When cubic SiGa (F-43m) is calculated with GGA-PBE, the mean density of states in a window of roughly ±0.2 eV centred on E<sub>F</sub> is 0.618 states/eV per atom, the average band velocity magnitude at E<sub>F</sub> is 7.263 10⁵ m/s and the ΔE (vs. I-4m2 phase) is 68.78 meV per atom. When rhombohedral Mg<sub>2</sub>TiSnO<sub>6</sub> (R3) (-3.6% biaxial strain parallel to (10-10), zero out-of-plane strain) is calculated with GGA-PBEsol, the CBM effective mass is 0.87 m_0. When trigonal ordered WS<sub>0.75</sub>Se<sub>1.25</sub> (P3m1) is calculated with PBE+D3(BJ), the CBM effective mass is 0.51 m_0. When monoclinic AuAgSn<sub>3</sub> (C2) is calculated with GGA-PBEsol, the atomic volume is 23.0 Å³/atom. We ran CHGNet 0.3.0 (machine-learned potential) on β-Si<sub>3</sub>N<sub>4</sub> (ε_[1-100] = -1%, uniaxial) and found that its total energy per atom referenced to zero strain is 0.755 meV per atom and its uniaxial normal stress (compression negative) is -2.221 GPa. We ran DFT-LDA on GaAlAs2 (Cm) (+1% biaxial strain in the (001) plane) and found that its hole effective mass (harmonic mean over directions) is 0.150 m_0. We ran r²SCAN on rhombohedral ordered GaP<sub>0.2</sub>As<sub>0.8</sub> (R3m) and found that its hole effective mass (harmonic mean over directions) is 0.147 m_0. When tetragonal ordered In<sub>0.5</sub>Ga<sub>0.5</sub>Te (I4/mcm) (+3.6% isotropic strain within the (001) plane) is calculated with GGA-PBE (remark: without LO-TO splitting), the highest Γ-point phonon frequency is 213 1/cm. Experiment gives unstrained BaCu3O4 (Cmmm) a volume of 14.80 Å³/atom (diffraction). We ran GGA-PBE on orthorhombic BaCu<sub>3</sub>O<sub>4</sub> (Cmmm) (+3% isotropic strain within the (001) plane) and found that its atomic volume is 16.0 Å³/atom. We ran GGA-PBEsol on monoclinic In<sub>4</sub>BP<sub>3</sub>Sb<sub>2</sub> (Cm) and found that its average nearest-neighbor distance at the 4-coordinate B site is 2.187 Å. We ran GGA-PBE on tetragonal HfVO<sub>4</sub> (P4/mmm) (under 12 GPa pressure) and found that its total magnetic moment per atom is 0.17 μ_B/atom. When tetragonal NdZn<sub>2</sub>Si<sub>2</sub> (I4/mmm) is calculated with GGA-PBEsol, the atomic volume is 17.3 Å³/atom. We ran PBE+U on monoclinic Mn<sub>3</sub>Sn<sub>2</sub>O<sub>9</sub> (Cc) and found that its total magnetic moment per atom is 0.64 μ_B/atom. We ran GGA-PBEsol on CaAu3 (I4/mmm) and found that its E<sub>form</sub> is -0.53 eV/atom. We ran GGA-PBEsol on monoclinic Si<sub>2</sub>CGe (Cm) (-2.4% isotropic strain within the (010) plane) and found that its mean density of states in a window of roughly ±0.4 eV centred on E<sub>F</sub> is 0.157 states/eV per atom and its direction-averaged in-plane stress σ<sub>ip</sub> (positive for tension) is -6.112 GPa. We ran GGA-PBEsol on rhombohedral CSn<sub>3</sub>O<sub>8</sub> (R3m) and found that its atomic volume is 22.6 Å³/atom. When orthorhombic Na<sub>2</sub>AuP (Cmcm) (uniaxially strained by +1% along [001], zero transverse strain) is calculated with GGA-PBE, the mean nearest-neighbor separation is 2.670 Å, the minimum distance from P to its nearest neighbors is 2.409 Å and the longest P–X distance (X = first-shell neighbor) is 2.409 Å. We ran SevenNet-0 (machine-learned potential) on ZrTiSi4 (P2/c) and found that its atomic volume is 15.4 Å³/atom. When orthorhombic TiC<sub>2</sub>O<sub>6</sub> (C222) is calculated with GGA-PBE, the hole effective mass (harmonic mean over directions) is 2.203 m_0. We ran GGA-PBEsol on orthorhombic FeCoNi<sub>2</sub>B<sub>2</sub> (Fmm2) (ε_[010] = +2.4%, uniaxial) and found that its atomic volume is 8.6 Å³/atom. We ran GGA-PBE on tetragonal LaBiV<sub>2</sub>O<sub>8</sub> (I-4m2) and found that its E<sub>form</sub> is -2.44 eV/atom. We ran GGA-PBEsol on tetragonal Mn<sub>3</sub>Co<sub>3</sub>Ni<sub>2</sub> (P4mm) (remark: doubtful) and found that its E<sub>form</sub> is 0.02 eV/atom. When rhombohedral ordered Ga<sub>0.5</sub>Al<sub>0.5</sub>Sb (R3m) is calculated with GW (G0W0 from PBE), the calculated direct gap E<sub>g</sub>,dir is 0.943 eV. We ran DFT-LDA on a two-dimensional structure of ScSbSe<sub>2</sub>Te (in-plane ε<sub>xx</sub> = ε<sub>yy</sub> = +2%) and found that its total energy per atom referenced to zero strain is 5.698 meV per atom and its average in-plane stress (tensile positive) is 1.749 N/m.